Computed values

r2SCAN+D4 run on Th₂CTeSe (112̄0) surface [P3m1, no. 156] finished: surface energy = 0.20 J/m²
r²SCAN run on K2MoO4 [P21/c] finished: net moment = 0.00 μB per atom
band alignment in G0W0 (on r2SCAN's bands) run on TiO2(B) [C2/m], (001) surface finished: ionisation energy by G0W0 = 8.27 eV, electron affinity by G0W0 at the most stable face = 3.70 eV [observed: TiO2 (P42/mnm): ionisation energy = 7.36 eV (single crystal, (001) face, photoelectron spectroscopy); TiO2 (rutile, P42/mnm): electron affinity = 4 eV (single crystal, derived from Au barrier height, assuming effective mass 9 m0, Au Schottky barrier)]
r²SCAN run on YBa₂AsO₆ [Fm3̄m, no. 225] finished: net moment = 0.00 μB per atom
PBEsol run on Ga₃Nb₅ [I4/mcm, no. 140] finished: volume = 16.4 Å³ per atom [observed: volume = 16.78 Å³/atom (diffraction)]
r²SCAN run on Ga₂Ti₆C₅ [P3̄m1, no. 164] finished: calculated band gap = 0.00 eV
r2SCAN+D4 run on HfNI [R3̄m, no. 166] finished: density = 8.47 g/cm³, energy above competing phases = 53 meV/atom
r2SCAN+rVV10, against HSE06's band edges run on BeZnSe₂ [I4̄2d, no. 122], Li-on-Be substitution finished: defect's donor level, below the conduction-band bottom = 3.58 eV, dopant's acceptor level above the valence-band top = 0.24 eV, defect's deepest level, from the nearer band edge = 0.24 eV
r2SCAN+rVV10 run on Ba₁₁Te₉Cl₄ [R3̄m, no. 166] finished: density = 4.78 g/cm³, energy above competing phases = 8 meV/atom, cohesive energy = 4.49 eV/atom
RPBE run on LaNiC2 [Amm2], (111) surface finished: adsorption energy of whole N2 in RPBE = -0.59 eV
r2SCAN+rVV10 run on zinc-blende BePo finished: volume = 25.0 Å³ per atom
r²SCAN run on TcW₄P₅ [C2, no. 5] finished: net moment = 0.00 μB per atom
r2SCAN+rVV10 run on Sn₂P₂Se₆ [P2₁/c, no. 14] finished: net moment = 0.00 μB per atom
r²SCAN run on YTaON2 [Cmcm] finished: calculated least direct gap = 0.98 eV [observed: YTaON2 (alloy, Pnma): band gap = 2.1 eV (diffuse reflectance)]
r2SCAN hyperfine tensors run on NV⁻ center with Ge at the cap site in 3C-SiC containing 1.8% ¹³C and 1.6% ²⁹Si under (+1, +1, 0)% strain finished: nuclear memories per centre = 0.471
VASP (PBEsol with hybrid band edges) run on WS₂:Ta ([Ta] = 10^19 cm⁻³, growth temperature 900 °C, anion share 0) finished: log10 of the holes per cm³ = 17.64, supersaturation = -0.799 eV
r²SCAN run on LaRu2Al2B [P4/mmm], (001) surface finished: surface energy = 1.44 J/m²
r²SCAN run on ThSnP₂O₈ [P2₁, no. 4], spin-restricted finished: calculated least direct gap = 3.69 eV
HSE06 run on AgLi₃Te₂ [Ibam, no. 72] finished: calculated band gap = 2.73 eV
DD-RSH-CAM with spin-orbit coupling run on LiAgF6 [R-3] finished: calculated excess of the least direct gap over the band gap by DD-RSH-CAM = 0.03 eV
r2SCAN+rVV10 run on InYBa₂Te₅ [Cmc2₁, no. 36] finished: calculated band gap = 1.04 eV [observed: band gap = 1.36 eV (powder, diffuse reflectance)]
r²SCAN run on Co₄ThPr₂I [P6̄m2, no. 187], face: (1 1 2) finished: mean surface energy of the equilibrium shape = 0.72 J/m², share of the equilibrium shape on its main form of face = 53 %, elongation of the equilibrium shape = 1
PBEsol run on 1.9 nm HfO₂ film on 0.7 nm SiO₂ with a top electrode of TiN, 3 N in the oxygen atomic layer and 4 Mo in the contact layer finished: work of separation = 7.35 J/m²
HSE06 run on PbGeS2 [P21/m] finished: calculated band gap = 1.06 eV